DFT results

Within SevenNet-0 (machine-learned potential), CoPd2 (space group Immm, #71) is found to have a volume per atom of 14 Å³ per atom.
CGe3Si2 (space group P3m1, #156) was studied in PET-OMAD-S (machine-learned potential), where its volume per atom equals 18 Å³ per atom.
Ba2BiCu3O6 (space group P4/mmm, #123) was studied in MACE-MPA-0 (machine-learned potential), where its volume per atom equals 16 Å³ per atom.
Cs2Te3 (space group Immm, #71) was studied in GGA-PBEsol, where its volume per atom equals 42 Å³ per atom.
Within PET-OMat-S (machine-learned potential), Cr2Ir3Pd2Rh9 (space group Fmm2, #42) is found to have a volume per atom of 14 Å³ per atom.
KBiTe2 (space group R-3m) was studied in PET-OMat-S (machine-learned potential), where its volume per atom equals 38 Å³ per atom.
Within EAM (force field), W2Pd3Pt3 (space group C222) is found to have a volume per atom of 16 Å³ per atom.
Within PET-MAD-S 1.6 (machine-learned potential), TlAgSnFCl5 (space group Imm2) is found to have a volume per atom of 29 Å³ per atom.
Within GGA-PBEsol, Al4NiPt2 (space group R-3m, #166) is found to have a volume per atom of 15 Å³ per atom.
Mo2Pd10Cu3Ag (space group Amm2) was studied in r²SCAN, where its volume per atom equals 14 Å³ per atom.
Within rVV10, ruthenium(III) iodide (space group P-31m, #162) is found to have a volume per atom of 33 Å³ per atom.
Within PET-OMAD-S (machine-learned potential), Ag3Cl4Li (space group I-42m, #121) is found to have a volume per atom of 24 Å³ per atom.
Within MACE-MPA-0 (machine-learned potential), AgHfZr (space group I4mm, #107) is found to have a volume per atom of 21 Å³ per atom.
CsN2V (space group I4_1/amd, #141) was studied in r²SCAN, where its volume per atom equals 18 Å³ per atom.
Rh2Ga2Ge (space group C2/m) was studied in PET-OMat-S (machine-learned potential), where its volume per atom equals 16 Å³ per atom.
GeRh6Sn2Ti3 (space group Immm, #71) was studied in r²SCAN, where its volume per atom equals 15 Å³ per atom.
I2PdTe (space group P2_1/m, #11) was studied in r2SCAN+D3(BJ), where its volume per atom equals 31 Å³ per atom.
Within MACE-MPA-0 (machine-learned potential), Ca2Ga2Sr (space group P4/mbm, #127) (remark: doubtful: it relaxed to a cell whose proportions differ from the given one's by over 8%) is found to have a volume per atom of 30 Å³ per atom.
NiPt4U (space group F-43m, #216) was studied in GGA-PBEsol, where its volume per atom equals 17 Å³ per atom.
Al4Pt3 (space group C2/m, #12) was studied in r²SCAN, where its volume per atom equals 15 Å³ per atom.
Within GGA-PBEsol, H4K4S3Se (space group P1, #1) is found to have a volume per atom of 32 Å³ per atom.
Within GGA-PBEsol, SmB2C2 (space group P4/mbm) is found to have a volume per atom of 11 Å³ per atom.
LaSbY (space group P4/nmm, #129) was studied in SevenNet-l3i5 (machine-learned potential), where its volume per atom equals 31 Å³ per atom.
Within MACE-MPA-0 (machine-learned potential), La2IrRhAu (space group Pm) is found to have a volume per atom of 24 Å³ per atom.
Within PET-OMat-S (machine-learned potential), Co2NiY3 (space group P4/mmm, #123) is found to have a volume per atom of 19 Å³ per atom.
In the lab, TiS3 (P21/m) shows a volume of 18.12 Å³/atom (293 K, diffraction). Within rev-vdW-DF2, titanium trisulfide (space group P2_1/m, #11) is found to have a volume per atom of 18 Å³ per atom.
Experiment gives HfPtSi (Pnma) a volume of 15.91 Å³/atom (diffraction). HfPtSi (space group P2_1/m, #11) was studied in r²SCAN, where its volume per atom equals 16 Å³ per atom.
Within GGA-PBEsol, AlNi4V (space group C2/m, #12) (remark: doubtful: it relaxed to a cell whose proportions differ from the given one's by over 8%) is found to have a volume per atom of 11 Å³ per atom.
Al3FeSc4 (space group P4/mmm, #123) was studied in GGA-PBEsol, where its volume per atom equals 18 Å³ per atom.
Within GGA-PBEsol, C6Nb3TaTi2 (space group C2/m, #12) is found to have a volume per atom of 11 Å³ per atom.
Within LDA, BrCl2Sc (space group C2/m, #12) is found to have a volume per atom of 25 Å³ per atom.
When HgI2 (I41/amd) is measured, the volume is 39.68 Å³/atom (diffraction). Within rVV10, HgI2 (space group I41/amd) is found to have a volume per atom of 41 Å³ per atom.